Computed values

## L12 Fe3Pt in Pm-3m, +4.5% uniaxial strain along [110]
optB88-vdW results
net moment: 2.14 μB per atom
measured: unstrained Fe3Pt (Cu3Au (L1_2) type, ordered, Pm-3m): saturation moment per atom = 2.2 μB (extrapolated to 0 K, magnetization)

## RuCo3GeSi3 in R3, -3% (0001) biaxial strain
LDA results
net moment: 0.00 μB per atom

## MnRhAs in P-62m, spins 120° order
AM05 results
net moment: 0.00 μB per atom

## Sc3TiO in Pm-3m
SCAN results
remark: not the ground state
net moment: 0.68 μB per atom

## RhMn3Ag2 in Amm2
BEEF-vdW results
remark: not the ground state
net moment: 2.08 μB per atom

## MnRh2In in P4/mmm, +2% biaxial strain in the (001) plane
WC results
net moment: 1.09 μB per atom

## Cr2NbTe6 in P-31m
LDA results
remark: not the ground state
net moment: 0.45 μB per atom

## HfZr5Ti4Mn6 in Amm2
PBE results
net moment: 0.26 μB per atom

## VHf2SSe5 in Cm
optB88-vdW results
net moment: 0.12 μB per atom

## La3CeCu2O8 in Amm2
r²SCAN results
net moment: 0.01 μB per atom

## NbCrP in P-62m
PBEsol results
net moment: 0.05 μB per atom

## Rb2UF6 in P-62m
BEEF-vdW results
net moment: 0.22 μB per atom

## La2Rh4FeP3 in P-4m2
PBEsol results
net moment: 0.29 μB per atom

## Co3Ni in P-6m2
mTASK results
net moment: 1.58 μB per atom

## IrMn in P4/mmm, +1% biaxial strain in the (001) plane
LDA (VWN) results
net moment: 0.00 μB per atom

## cubic perovskite SrFeO3 in Pm-3m
optPBE-vdW results
net moment: 0.69 μB per atom
measured: saturation moment per atom = 0.7 μB (in a saturating field, 4 K, pulsed-field magnetization along [111])